{"formula": "Ba3P2O2Se6", "sg": "P-3m1", "case": "on the lattice of Ba3P2O2S6", "xc": "r²SCAN-L", "calculated smallest direct gap [eV]": 1.018}
{"formula": "C20H16Br2", "sg": "#2", "case": "under 1.5 GPa", "xc": "HSE06+D3", "calculated smallest direct gap [eV]": 4.247}
{"formula": "BaSrPBr", "sg": "#160", "xc": "SCAN", "calculated smallest direct gap [eV]": 1.714}
{"formula": "C2H14F4O5TeZr", "sg": "#2", "xc": "HSE06+D3(BJ)", "calculated smallest direct gap [eV]": 5.747}
{"formula": "KAg3ZrSe2S2", "sg": "Cmm2", "case": "+1% biaxial strain in the (001) plane", "xc": "r²SCAN0", "calculated smallest direct gap [eV]": 3.828}
{"formula": "KBaAgHfS4", "sg": "#112", "xc": "HSE06 hybrid DFT", "calculated smallest direct gap [eV]": 2.655, "median optical transition energy [eV]": 6.941}
{"formula": "Cs2H4AsPO8", "sg": "#5", "xc": "DD-r²SCANH", "calculated smallest direct gap [eV]": 8.857}
{"formula": "Hf2PtS6", "sg": "C2/m", "case": "at 6 GPa", "xc": "HISS", "calculated smallest direct gap [eV]": 1.690, "directionally averaged hole effective mass (harmonic mean) [m0]": 0.585}
{"formula": "beta-MoSi2", "xc": "WC", "remark": "doubtful: the gap is so narrow that the bands may be crossed or inverted", "calculated smallest direct gap [eV]": 0.529}
{"formula": "K8NaLi3As4", "sg": "Imm2", "case": "on the lattice of K8NaLi3P4", "xc": "r2SCAN meta-GGA", "calculated smallest direct gap [eV]": 0.873}
{"formula": "C2H2N6O4", "sg": "#14", "case": "under 4.5 GPa", "xc": "HSE06+D3(BJ)", "calculated smallest direct gap [eV]": 4.686}
{"formula": "Mg5HgSSe5", "sg": "R3", "xc": "M05-2X", "calculated smallest direct gap [eV]": 5.130}
{"formula": "Ti3HfSSe7", "sg": "#8", "case": "at the lattice parameters of Sn3HfSSe7", "xc": "HSE06 hybrid DFT", "remark": "doubtful: the cells may differ in a second way, such as a distortion that only some of them made, so their differences needn't come from the stated change", "calculated smallest direct gap [eV]": 0.935}
{"formula": "MgHgCdS3", "sg": "#156", "xc": "GLLB-SC", "calculated smallest direct gap [eV]": 1.819}
{"formula": "Ca2CdSb2", "sg": "#36", "xc": "HSE12s", "calculated smallest direct gap [eV]": 1.137}
{"formula": "C7H8O2Te", "sg": "#2", "xc": "OFR2", "calculated smallest direct gap [eV]": 2.206}
{"formula": "MgTe", "sg": "F-43m", "case": "-3% uniaxial strain along [111]", "xc": "TASK", "calculated smallest direct gap [eV]": 4.553, "lab value": "unstrained MgTe (F-43m): band gap 3.5 eV (quoted in the Experimental column of Table 1)"}
{"formula": "Cd4ZnHgSe5Te", "sg": "#8", "case": "uniaxial strain ε = +3% along [001]", "xc": "HSE06 hybrid DFT", "calculated smallest direct gap [eV]": 0.866, "total energy per atom referenced to zero strain [meV atom⁻¹]": 3.181, "uniaxial stress (+ tensile, − compressive) [GPa]": 1.326}
{"formula": "Pb7SSe5Te", "sg": "#160", "xc": "HSE06 hybrid DFT", "calculated smallest direct gap [eV]": 0.826}
{"formula": "RbCl", "sg": "R3m", "xc": "HISS", "calculated smallest direct gap [eV]": 6.660, "directionally averaged hole effective mass (harmonic mean) [m0]": 1.957, "lab value": "RbCl (rock salt, Fm-3m): band gap 8.5 eV (mostly low-temperature values)"}
{"formula": "Na2ZnBr4", "sg": "#65", "xc": "PBEsol+SOC", "calculated smallest direct gap [eV]": 3.058}
{"formula": "AuAgC4P4", "sg": "#13", "xc": "DD-r²SCANH", "calculated smallest direct gap [eV]": 1.998}
{"formula": "RbKNaBi", "sg": "#186", "xc": "HSE06 hybrid DFT", "calculated smallest direct gap [eV]": 0.368, "median optical transition energy [eV]": 2.726}
{"formula": "Hf2TiS5Se", "sg": "P3m1", "case": "on the lattice of Hf2SnS5Se", "xc": "rev-vdW-DF2", "remark": "doubtful: the gap is so narrow that the bands may be crossed or inverted", "calculated smallest direct gap [eV]": 0.117}